DFT results

crystal, symmetry, system, functional, remark, result, experiment
ordered Sn0.2Ge0.8, "Imma, orthorhombic", -1.2% biaxial strain parallel to (100), r2SCAN, -, density of states within about 0.2 eV of the Fermi energy 0.022 states/eV per atom; strain-induced change in total energy 3.093 meV atom⁻¹; average in-plane stress (σxx + σyy)/2 (tensile > 0) -1.699 GPa, -
Ge1 Hg1 In2 Sr1, "I4mm, tetragonal", -, r2SCAN, doubtful, density of states within about 0.2 eV of the Fermi energy 0.291 states/eV per atom, -
Ag2 Hg1 S3 Se1 Sn1, "Cm, monoclinic", under uniaxial strain of -2% in the [010] direction, r2SCAN, -, strain-induced change in total energy 1.351 meV atom⁻¹; uniaxial stress (tension positive) -0.847 GPa, -
Hf1 N1 S1 Ti1, "R3m, rhombohedral", -, MACE-MPA-0 (machine-learned potential), -, cell volume per atom 13 A^3/atom, -
Mg3 N4 Sn1 Sr1, "Cm, monoclinic", -, PBEsol, doubtful, hole effective mass mh* harmonically averaged over directions 1.131 m₀, -
AgAsO3, C2/m, -, LDA, -, enthalpy of formation -1.1 eV per atom, -
Ir1 Ni1 P2 Y1, "I-4m2, tetragonal", -, PBEsol, -, frequency of the lowest Γ-point optical mode (negative values denote imaginary frequencies) 56.12 cm-1; basal-plane resistivity due to electron-phonon scattering at room temperature 85.16 μΩ·cm; phonon contribution to the c-axis resistivity at room temperature 33.23 μΩ·cm; EPC constant λ 0.937; electronic MFP λe (T = 300 K) 3.112 nm, -
SrLaAg2Bi2, P-3m1, -, optPBE-vdW, -, cell volume per atom 30 A^3/atom, -
O7 Pb2 Sr1 Zr1, "C2, monoclinic", -, optB88-vdW, -, hole effective mass mh* harmonically averaged over directions 2.048 m₀, -
La1 Zn6 Zr1, "P-6m2, hexagonal", -, r2SCAN, -, cell volume per atom 18 A^3/atom, -
infinite-layer CaCuO2, -, -, OFR2, -, enthalpy of formation -1.9 eV per atom, -
Al1 Mn1 Sn1, "I4mm, tetragonal", -, sX-LDA, -, calculated Eg^dir 1.690 eV, -
Ca3 La1 O9 Y3, "R3, rhombohedral", -, MACE-MPA-0+D3(BJ) (machine-learned potential), -, frequency of the lowest Γ-point optical mode (negative values denote imaginary frequencies) 76.61 cm-1, -
Cd2Ge, Fm-3m, -, WC, -, density of states within about 0.2 eV of the Fermi energy 0.232 states/eV per atom; avg. Fermi velocity vF 9.808 10⁵ m/s; elastic constant C12 54.67 GPa, -
Cu2GaPSe4, I-42m, -, PBEsol, -, frequency of the lowest Γ-point optical mode (negative values denote imaginary frequencies) 50.92 cm-1, -
NiGaGe, P4/nmm, -, r2SCAN+rVV10, doubtful: it includes the strain energy of another functional's geometry, enthalpy of formation -0.2 eV per atom, -
Ba2AuInO4, P4/mmm, -, PBEsol, -, cell volume per atom 18 A^3/atom, -
Au2 Ti3 W3, "R32, rhombohedral", -, r2SCAN, -, cell volume per atom 16 A^3/atom, -
As1 La1 Rh1, "I41md, tetragonal", -0.75% biaxial strain parallel to (001), SOGGA, -, cell volume per atom 21 A^3/atom, unstrained As1 La1 Rh1 (I41md): volume = 21.84 Å³/atom (diffraction)
Cu1 Li1 Sb2 Sr2, "P-6m2, hexagonal", fixed LiSr2CuAs2 cell, TPSSh, -, calculated Eg^dir 0.840 eV, -
Ga1 O5 S1 Sb1 Zn2, "P1, triclinic", -, MACE-MPA-0+D3(BJ) (machine-learned potential), -, cell volume per atom 12 A^3/atom, -
Ni2 O7 P1 V1, "Cm, monoclinic", -, r2SCAN, -, electron effective mass m* 2.42 m₀, -
Co1 Hf2 N1, "Cmcm, orthorhombic", under uniaxial strain of -2.4% in the [010] direction, HSE06, -, density of states within about 0.2 eV of the Fermi energy 0.339 states/eV per atom; strain-induced change in total energy 6.647 meV atom⁻¹; uniaxial stress (tension positive) -6.650 GPa, -
ordered ZnS0.8Te0.2, "I-4m2, tetragonal", -, PBEsol, doubtful, "orientationally averaged electronic relative permittivity εr,∞ 6.805; mean phonon thermal conductivity κph at a temperature of 300 K 11.80 W/m·K; in-plane (⊥ c) lattice thermal conductivity at room temperature 13.95 W/m·K; mean κ_lat of the monoisotopic crystal at room temperature 12.44 W/m·K; directionally averaged long-wavelength refractive index 2.609", -
LaAg2Sn2, I4/mmm, -, r2SCAN, -, enthalpy of formation -0.5 eV per atom, -
ordered Ta0.5Nb1.5Ti0.5Hf0.5Si2, "Pm, monoclinic", -, r2SCAN, -, Nb–neighbour distance averaged over the 6 closest atoms 2.657 angstrom; Hf–neighbour distance averaged over the 6 closest atoms 2.685 angstrom, -
B2 Ir2 N1 Sr1, "I4/mmm, tetragonal", external pressure of 5 GPa, r2SCAN, -, density of states within about 0.2 eV of the Fermi energy 0.261 states/eV per atom, -
As1 Ca1 H1, "P21/m, monoclinic", fixed SrAsH cell, HSE06, -, frequency of the lowest Γ-point optical mode (negative values denote imaginary frequencies) 71.19 cm-1, -
Co1 Li3 O4, "Cmmm, orthorhombic", -, HSE06, not the ground state, magnetization M 0.2 Bohr magnetons per atom, -
Gd2La2ON3, Pm, -, SevenNet-l3i5 (machine-learned potential), -, "Voigt–Reuss–Hill shear modulus 63.19 GPa; Young's modulus (Voigt–Reuss–Hill average) 164.1 GPa; maximum phonon frequency at Γ (simulation cell) 438.9 cm-1; Voigt-Reuss-Hill Poisson ratio ν_VRH 0.299; longitudinal wave velocity of the polycrystalline aggregate 5.218 km s⁻¹; speed of sound (shear waves, polycrystal) 2.796 km s⁻¹", -
B3P2Sb, Imm2, -, r2SCANh, -, calculated Eg^dir 1.492 eV, -
Al1 Pd3, "I4/mmm, tetragonal", -, rev-vdW-DF2, -, calculated band gap 0.0 eV, -